First-principles data

Q: What does DFT-PBE give for As_Te in tetragonal ordered CdS₀.₅Te₀.₅ [P4̄m2] (1/8 substitution)?
A: The cell length a is 4.379 Å, the c is 6.285 Å, the ⟨dNN⟩ (dopant site, 4-fold coordination) is 2.614 Å and the lattice volume change on a per-atom basis is -1.475 %.

Task: estimate the r²SCAN+D3(BJ) result for a 2D sheet of stibnite (Sb₂S₃) (2-layer slab).
Answer: average nearest-neighbor distance 2.497 Å, distance between the outermost atomic planes 10.48 Å and average layer spacing d_avg 5.761 Å

Task: estimate the revPBE+D3(BJ) result for a sheet of PbGeS3.
Answer: IP 5.80 eV

Task: estimate the PET-MAD-S 1.6 (machine-learned potential) result for rhombohedral HfSi₂N₄ [R3m].
Answer: E_form -1.12 eV/atom

Task: estimate the DFT-PBEsol result for a (100)-oriented orthorhombic SnMnCu₂ surface [Ama2] (4.3 Å thin film) (remark: not the ground state).
Answer: D(E) averaged from about 0.2 eV below to about 0.2 eV above EF 0.624 states/eV per atom, spin polarization ratio near the Fermi energy -26.65 % and largest local magnetic moment (spin contribution) 3.557 μB

Task: estimate the DFT-PBEsol result for a 2D sheet of GeSe.
Answer: IP 4.33 eV

Q: What does PET-MAD-S 1.6 (machine-learned potential) give for a neutral In vacancy in Zr2InC MAX phase [P63/mmc] (32-atom cell, from the pure elements)?
A: The ΔEf is 2.62 eV.

Q: What does DFT-PBEsol give for a neutral O vacancy (site 2 of 2) in SiO2 [Pna21] (24-atom cell, Si-rich) (remark: doubtful: it includes the strain energy of another functional's geometry)?
A: The ΔEf is 1.02 eV.

Q: What does DFT-PBEsol give for Hg_Al in rhombohedral AlNi [R3̄m] (1/16 substitution)?
A: The cell length a is 2.716 Å, the c is 11.65 Å, the ⟨dNN⟩ (dopant site, 12-fold coordination) is 2.671 Å and the lattice volume change on a per-atom basis is 1.678 %.

Q: What does PBE+rVV10L give for Ir2PtNiSi4 [Pm]?
A: The D(E) averaged from about 0.4 eV below to about 0.4 eV above EF is 0.248 states/eV per atom.

Task: estimate the r²SCAN+rVV10 result for a neutral P interstitial in MoP [P3m1] (36-atom cell, P-rich).
Answer: ΔEf 5.16 eV

Task: estimate the DFT-PBE result for a (010)-oriented orthorhombic ordered Ge₀.₅Si₀.₅O₂ surface [Cmmm] (6.1 Å thin film).
Answer: E_surf 0.70 J/m²

Task: estimate the DFT (LDA) result for Al_Sn in cubic ordered Sn₀.₃₇₅Si₀.₁₂₅Ge₀.₅ [P4̄3m] (1/12 substitution) (remark: doubtful).
Answer: D(E) averaged from about 0.4 eV below to about 0.4 eV above EF 0.124 states/eV per atom

Q: What does HSE06@PBE give for the (111) surface of cubic K2PtBr6 [Fm-3m] (6.1 Å film)?
A: The E_vac − E_CBM is 4.47 eV.

Task: estimate the PET-OMat-S (machine-learned potential) result for monoclinic NiTi₂HfSi₄ [Pm].
Answer: compression modulus 115 GPa

Q: What does DFT-PBEsol give for a (112̄0)-oriented trigonal SnSi₂Ge₃ surface [P3m1] (d_slab = 4.1 Å, hydrogen termination)?
A: The E_vac − E_CBM is 3.01 eV.

Task: estimate the r²SCANh result for P_Se in tetragonal Bi₂O₂Se [I4/mmm] (1/5 substitution).
Answer: calculated largest Eg near the Fermi energy 0.531 eV, calculated ε(lowest unoccupied) − ε(highest occupied) 0.000 eV and largest local magnetic moment (spin contribution) 0.497 μB

Q: What does DFT-PBEsol give for a neutral C-on-N antisite in Zr3CN2 [P-3m1] (24-atom cell)?
A: The mean outward relaxation of the nearest neighbours around the defect is -0.007 Å and the largest host-atom relaxation distance is 0.019 Å.

Q: What does DFT-PBEsol give for Sb substituting for Sn in KLiSnN2 [P-4m2] (1 in 6)?
A: The cell length a is 3.716 Å, the c is 6.224 Å, the ⟨dNN⟩ (dopant site, 4-fold coordination) is 2.060 Å and the lattice volume change on a per-atom basis is 1.113 %.

Task: estimate the DFT (LDA) result for tetragonal Au₄Ti [I4/m].
Answer: volume 16.2 A^3/atom

Task: estimate the LAK result for a neutral O vacancy (next to 1 Nb and 2 Ti) in HfNbTi2O8 [Pmmm] (36-atom cell).
Answer: D(E) averaged from about 0.4 eV below to about 0.4 eV above EF 0.196 states/eV per atom

Task: estimate the HSE06@PBE result for C_N (next to 3 Si) in hexagonal ordered Ge₁.₅Si₁.₅N₄ [P6̄] (6.25% C substitution) (remark: doubtful).
Answer: calculated largest Eg near the Fermi energy 1.848 eV

Task: estimate the DFT-PBEsol result for Hf3ZrN4 [Pm-3m].
Answer: cell length a 4.514 Å

Q: What does DFT (LDA) give for trigonal Pt₃Se₄Te₂ [P3m1]?
A: The D(E) averaged from about 0.2 eV below to about 0.2 eV above EF is 0.327 states/eV per atom.

Task: estimate the PBE+D4 result for the (001) surface of β-GaAlO3 [C2/m] (11.2 Å film).
Answer: IP 7.13 eV

Task: estimate the DFT-PBEsol result for the (010) surface of Zn4S3Se [Cm] (3.8 Å film).
Answer: calculated bandgap energy 3.05 eV

Q: What does DFT-PBE give for P_Si (site 2 of 5) in orthorhombic Pb₃Si₅ [Pmm2] (1/20 substitution) (remark: doubtful: it includes the strain energy of another functional's geometry)?
A: The substitution energy is -0.47 eV.

Task: estimate the DFT-PBE result for a (010)-oriented orthorhombic PtSi surface [Pnma] (7.2 Å thin film) (remark: doubtful: it includes the strain energy of another functional's geometry).
Answer: E_surf 1.44 J/m²

Q: What does DFT-r2SCAN give for tetragonal GeSi₂N₄ [I4̄2d] (remark: doubtful: it includes the strain energy of another functional's geometry)?
A: The E_form is -0.86 eV/atom.

Q: What does DFT-PBEsol give for neutral Hᵢ in rhombohedral ordered Mg₀.₇₅Zn₀.₂₅O [R3̄m] (32-site supercell)?
A: The largest host-atom relaxation distance is 0.382 Å.

Task: estimate the DFT-PBEsol result for tetragonal Zr₂Hf₂SiGe₃O₁₆ [P4̄m2].
Answer: mixing energy relative to HfZrSi₂O₈ and HfZrGe₂O₈ in the I4̄m2 structure 4.376 meV per atom

Measurements on Ni2V (Immm) find a volume of 11.57 Å³/atom (diffraction).
Task: estimate the DFT-PBE result for Pt2Mo-type Ni₂V [Immm].
Answer: volume 11.5 A^3/atom